Simulation summary

## Au2 Ba1 Mn1 in #123, (110) slab, 9.7 Å film
RPBE results
electron work function: 2.42 eV

## fully lithiated graphite (LiC$_{6}$), (10$\bar{1}$0)-oriented surface, 11.2 Å thick film
rSCAN results
electron work function: 5.72 eV

## MoGeSi in I4mm, (110) surface, 11.5 Å film
PW91 results
electron work function: 4.20 eV

## (11$\bar{2}$0)-oriented AlB2-type YB$_{2}$ surface in P6/mmm, 6.5 Å thick film
PBEsol results
electron work function: 3.11 eV

## NiZnSn$_{2}$, (10-10) film, approx. thickness 7 Å, Al instead of the outermost Sn
vdW-DF-C09 results
electron work function: 4.12 eV

## (001)-oriented CoNi$_{2}$Si$_{6}$ surface in Immm, 11.4 Å thick film
PBE results
electron work function: 4.84 eV

## (110)-oriented bcc Mo surface, 17.9 Å thick film
r²SCAN+rVV10 results
electron work function: 4.70 eV
lab value: work function 4.95 eV ((110) face)

## SiC in P63/mmc, (10-10) surface, 12.4 Å film
PBEsol results
electron work function: 5.97 eV
lab value: SiC (hexagonal, P63mc): work function 4.4 eV (300 K)

## (100)-oriented Re$_{3}$Ir surface in I4/mmm, 7.7 Å thick film
PBEsol results
electron work function: 4.99 eV

## L10 NiFe in P4/mmm, (110) surface, 10.5 Å film
PBEsol results
electron work function: 4.73 eV

## tetragonal FeTe in P4/nmm, sheet, 2-layer
rev-vdW-DF2 results
electron work function: 4.55 eV
lab value: FeTe (P4/nmm): work function 4.43 eV (film, 10 layers, (001) face, UPS)

## RuIr2 in P-3m1, (0001) surface, 6.7 Å film
PBE results
electron work function: 5.17 eV